First-principles data

optB86b-vdW predicts that SnPtS2Te2 in P2/m has a DOS near EF (about ±0.2 eV) of 0.236 states/eV per atom.

DFT-PBE predicts that LuBiO3 in I4/mcm has a DOS near EF (about ±0.2 eV) of 0.157 states/eV per atom.

DFT-PBE predicts that the iron palladium boride FePdB2 in Amm2 has a DOS near EF (about ±0.2 eV) of 0.391 states/eV per atom, a ⟨vF⟩ of 3.667 10⁵ m/s, a spin polarization near the Fermi level of -15.69 % and a maximum local spin moment of 1.536 μB.

PBEsol+SOC predicts that the tantalum arsenide Ta3As5 in Pmmm has a DOS near EF (about ±0.2 eV) of 0.584 states/eV per atom.

DFT-PBE predicts that Te in Pmma (remark: doubtful: it relaxed to a cell whose proportions differ from the given one's by over 8%) has a DOS near EF (about ±0.2 eV) of 0.612 states/eV per atom, a ⟨vF⟩ of 11.18 10⁵ m/s and an energy relative to the P3221 phase of 26.81 meV per atom.

DFT-PBE gives CaCu5-type YCo5 (+2.25% equibiaxial strain in (0001)) a DOS near EF (about ±0.2 eV) of 1.571 states/eV per atom, a spin polarization near the Fermi level of -78.55 % and a maximum local spin moment of 1.567 μB. When unstrained YCo5 (P6/mmm) is measured, the ordered moment is 1.72 μB (for Co, polarized neutron diffraction).

DFT-r2SCAN gives the zirconium sulfide ZrS2 in P6_3/mmc (remark: doubtful) a DOS near EF (about ±0.2 eV) of 0.080 states/eV per atom.

rev-vdW-DF2 gives Ti3S2Se2Te2 in C2/m a DOS near EF (about ±0.2 eV) of 0.368 states/eV per atom.

DFT-PBEsol gives the tantalum vanadium nitride TaVN2 in P-6m2 (keeping the TaNbN2 lattice) (remark: doubtful) a DOS near EF (about ±0.2 eV) of 0.088 states/eV per atom.

DFT-PBE gives the Ni-Al compound Ni5Al3 in Cmmm (-3% equibiaxial strain in (001)) (remark: doubtful: the k-mesh, or the interpolation on it, may be too coarse) a DOS near EF (about ±0.2 eV) of 0.487 states/eV per atom.

DFT-PBE predicts that the platinum nickel germanide PtNiGe2 in P2_1/m has a DOS near EF (about ±0.2 eV) of 0.366 states/eV per atom.

DFT-PBEsol gives the Li-Rh compound LiRh in P-6m2 (keeping the LiPt lattice) a DOS near EF (about ±0.2 eV) of 0.961 states/eV per atom.

r2SCAN+rVV10 gives NbWS2Se2 in P3m1 a DOS near EF (about ±0.2 eV) of 0.448 states/eV per atom.

DFT-PBE predicts that Nb2AgCu in P4mm has a DOS near EF (about ±0.2 eV) of 0.871 states/eV per atom and a ⟨vF⟩ of 3.506 10⁵ m/s.

DFT-PBE gives the Ir-In compound IrIn in Pm-3m (+2% equibiaxial strain in (001)) a DOS near EF (about ±0.2 eV) of 0.580 states/eV per atom, a ⟨vF⟩ of 3.611 10⁵ m/s, an elastic strain energy of -0.772 meV per atom and an average in-plane stress (σxx + σyy)/2 (tensile > 0) of 1.344 GPa.

rSCAN gives the calcium palladium arsenide CaPd2As2 in I4/mmm a DOS near EF (about ±0.2 eV) of 0.369 states/eV per atom.

DFT-PBEsol predicts that MnP-type FeAs in Pnma (+1.6% equibiaxial strain in (001)) (remark: doubtful) has a DOS near EF (about ±0.2 eV) of 0.372 states/eV per atom and an elastic strain energy of 5.974 meV per atom.

DFT-r2SCAN predicts that the tantalum niobium nitride TaNb4N5 in R-3m has a DOS near EF (about ±0.2 eV) of 0.459 states/eV per atom.

DFT-PBEsol predicts that the scandium niobium gallium antimonide ScNbGa2Sb2 in Amm2 (+1.6% equibiaxial strain in (001)) has a DOS near EF (about ±0.2 eV) of 0.378 states/eV per atom, an elastic strain energy of 5.553 meV per atom and an average in-plane stress (σxx + σyy)/2 (tensile > 0) of 2.967 GPa.

vdW-DF-cx predicts that TiMoS2Se2 in P3m1 (remark: doubtful) has a DOS near EF (about ±0.2 eV) of 0.212 states/eV per atom.

DFT-PBEsol predicts that the Pt-Al compound Pt2Al3 in P-3m1 has a DOS near EF (about ±0.2 eV) of 0.173 states/eV per atom.

SCAN gives the Pt-Cu compound PtCu2 in P-3m1 (under biaxial strain of +1.5% in the (0001) plane, other dimensions fixed) a DOS near EF (about ±0.2 eV) of 0.366 states/eV per atom and a ⟨vF⟩ of 8.295 10⁵ m/s.

DFT-PBEsol gives NbMo3C2N2 in P3m1 (+1.6% uniaxial strain along [11-20]) a DOS near EF (about ±0.2 eV) of 0.348 states/eV per atom, an elastic strain energy of 4.281 meV per atom and a uniaxial tensile stress (negative in compression) of 8.333 GPa.

DFT (LDA) predicts that the hafnium zirconium nitride HfZr3N4 in C2/m has a DOS near EF (about ±0.2 eV) of 0.313 states/eV per atom.